Simulation summary

K2Na2TeO5 (C2) | r²SCAN+rVV10 | volume per atom 15.7 A^3/atom
ScTiNi2Ga2 (P63/mmc) | DFT-r2SCAN | volume per atom 14.8 A^3/atom
Na2CuAs (P63/mmc) | DFT-r2SCAN | volume per atom 19.6 A^3/atom
Zn2Os(CN)6 (P-31m) | DFT-r2SCAN | volume per atom 13.5 A^3/atom
Lu2B4O9 (P-1) | DFT-HSE06 | volume per atom 8.9 A^3/atom
Ir2BeGa (Fm-3m), without spin polarization | DFT-r2SCAN | volume per atom 12.4 A^3/atom
MgNb2Co3Sb3 (Cc) | DFT-PBE | volume per atom 17.8 A^3/atom
Tm2NiGe6 (Amm2) | DFT-r2SCAN | volume per atom 18.6 A^3/atom
CdCrF5 (C2/c) | r²SCAN+U | volume per atom 13.8 A^3/atom
Li3MoO4(O2) (Cmc21) | DFT-r2SCAN | volume per atom 14.4 A^3/atom
Nb2Be15Ga2 (R-3m) | DFT-r2SCAN | volume per atom 9.7 A^3/atom
LiSi (P-43m) | r²SCAN+rVV10 | volume per atom 18.6 A^3/atom; vs experimental value: LiSi (I41/a): volume 15.70 Å³/atom (293 K, diffraction)
BaRh2Ge2 (I4/mmm) | DFT-PBE | volume per atom 21.6 A^3/atom
Pt3Au (Pm-3m) | r²SCAN+rVV10 | volume per atom 15.6 A^3/atom
BiMnO3 (R3c) | DFT-r2SCAN | volume per atom 12.3 A^3/atom
RaBaHf2O6 (P63/mmc) | DFT-HSE06 | volume per atom 15.9 A^3/atom
epsilon-NbN | DFT-r2SCAN | volume per atom 10.9 A^3/atom; vs experimental value: NbN (Fm-3m): volume 10.47 Å³/atom (diffraction)
FeCr3S6 (P21/m) | DFT-r2SCAN | volume per atom 18.5 A^3/atom
LuRh4Zn3 (Cmmm) | DFT-PBE | volume per atom 15.0 A^3/atom
Rb5KS3 (Pnma) | r²SCAN+rVV10 | volume per atom 33.3 A^3/atom
NaLiTe (Pnma) | r²SCAN+rVV10 | volume per atom 24.1 A^3/atom; vs experimental value: volume 25.07 Å³/atom (diffraction)
VMoCl4F2 (C2/m) | r²SCAN+U | volume per atom 21.6 A^3/atom
scheelite-type CsTcO4 (I41/a) | DFT-r2SCAN | volume per atom 21.3 A^3/atom
Ba2FeOsO6 (Fm-3m) | DFT-r2SCAN | volume per atom 13.0 A^3/atom
Li7AsTe2 (P63/mmc) | r²SCAN+rVV10 | volume per atom 19.9 A^3/atom
BaNi2Ge (Pmmn) | DFT-r2SCAN | volume per atom 20.5 A^3/atom
BiReO4(TeO3) (Pmn21) | DFT-r2SCAN | volume per atom 17.7 A^3/atom
BaAl2O4 (P-62c) | DFT-r2SCAN | volume per atom 14.9 A^3/atom; vs experimental value: BaAl2O4 (P6322): volume 14.88 Å³/atom (diffraction)
C14 ScMn2 (P63/mmc) | DFT-PBE | volume per atom 14.0 A^3/atom
Na2Ni3S4 (Fmmm) | DFT-r2SCAN | volume per atom 18.1 A^3/atom
BaWO4 (P4/nbm) | DFT-PBEsol | volume per atom 16.4 A^3/atom
Ba2InRuO6 (Fm-3m) | DFT-r2SCAN | volume per atom 13.9 A^3/atom; vs experimental value: Ba2InRuO6 (P-3m1): volume 14.34 Å³/atom (diffraction)